DFT results

DFT (r2SCAN) gives the yttrium gallium oxide YGa3O6 (I41/acd, no. 142) a total magnetic moment per atom of 0.00 μ_B/atom.

DFT (r2SCAN) gives hexagonal Laves phase TiFe2 an E_form of -0.21 eV/atom. Experimentally, it has a formation enthalpy of -81.6 kJ/mol (298 K, solution calorimetry in liquid Al).

DFT (r2SCAN) predicts that a (1 1 0) slab of barium gold arsenide Ba2AuAs (Fm-3m, no. 225) has a γ_surf of 0.55 J/m2.

r²SCAN+rVV10 predicts that the vanadium platinum antimonide VPt2Sb3 (P21/m, no. 11) has a total magnetic moment per atom of 0.00 μ_B/atom.

DFT (PBEsol) gives LaCoC (P42/mmc) an average volume per atom of 16.7 Å³ per atom.

DFT (r2SCAN) predicts that Hf3Mn2RuO (F-43m) has a largest atomic magnetic moment of 3.25 μB, a Js of 0.00 T, an absolute spin polarisation at the Fermi level of 0.00 % and an energetic preference for ferromagnetism over the lowest-lying alternative ordering of -179 meV per magnetic atom.

DFT (r2SCAN) predicts that the yttrium aluminum boride YAlB4 (Cmmm, no. 65) has a total magnetic moment per atom of 0.00 μ_B/atom.

DFT (r2SCAN) predicts that Nb3Ge5 (Immm) has an average volume per atom of 16.7 Å³ per atom.

DFT (r2SCAN) predicts that Hf5FePd14 (P4/m) has a total magnetic moment per atom of 0.00 μ_B/atom.

r²SCAN+rVV10 predicts that the (103) surface of Cr3Mn2 (I4/mmm) has a γ_surf of 2.54 J/m2.

DFT (r2SCAN) predicts that SrSnGeO5 (Pbam, no. 55) has a theoretical band gap of 3.02 eV.

DFT (r2SCAN) gives the lanthanum oxide La4O5 (P-3m1, no. 164) an average volume per atom of 18.6 Å³ per atom.

hybrid DFT (HSE06) gives the rubidium sodium oxide RbNaO (P4/nmm, no. 129) a theoretical band gap of 3.68 eV.

DFT (PBEsol) gives Li2FeN2 (Ibam) a total magnetic moment per atom of 0.00 μ_B/atom.

DFT (r2SCAN) predicts that Mg4HfN4 (Pbam) has a ρ of 4.91 g/cm³, a decomposition energy ΔEd (compound minus competing phases) of 292 meV per atom and an E_coh of 4.56 eV/atom.

r²SCAN+rVV10 gives MgBe8C3N2 (P-3m1, no. 164) a modulus of rigidity of 212 GPa and a Young's modulus of 471 GPa.

DFT (r2SCAN) gives the strontium aluminum germanide SrAl3Ge2 (P-3m1, no. 164) a ρ of 3.91 g/cm³, an E_coh of 3.75 eV/atom and a total DOS at the Fermi energy of 0.146 per eV per atom.

hybrid DFT (HSE06) gives CsTaS4 (P-1) a theoretical direct gap Eg^dir of 1.89 eV, a ρ of 3.49 g/cm³ and a decomposition energy ΔEd (compound minus competing phases) of 75 meV per atom.

DFT (r2SCAN) gives the silver uranium oxide AgUO4 (Cmmm, no. 65) a largest atomic magnetic moment of 0.37 μB, a Js of 0.00 T and an energetic preference for ferromagnetism over the lowest-lying alternative ordering of -40 meV per magnetic atom.

DFT (r2SCAN) gives MgAlGeN3 (P21) a theoretical direct gap Eg^dir of 3.57 eV.

DFT (r2SCAN) gives SrCoPd (P21/m) a ρ of 6.49 g/cm³, a decomposition energy ΔEd (compound minus competing phases) of 62 meV per atom, an E_coh of 3.88 eV/atom and a total DOS at the Fermi energy of 0.49 per eV per atom.

a test of r²SCAN+U's magnetic order (no splitting calculated) gives the tantalum vanadium oxide TaV2O6 (Pc, no. 7) (remark: not an altermagnet) a mean altermagnetic spin-splitting energy calculated with the HSE06 hybrid functional of 0.000 eV.

hybrid DFT (HSE06) gives LiGaO2 (lithium metagallate) (I-42d, no. 122) a theoretical direct gap Eg^dir of 5.11 eV. In the lab, LiGaO2 (Pna21) shows a band gap of 5.2 eV.

r²SCAN+rVV10 predicts that Ni3InP5 (Pmn21) has an E_form of -0.37 eV/atom.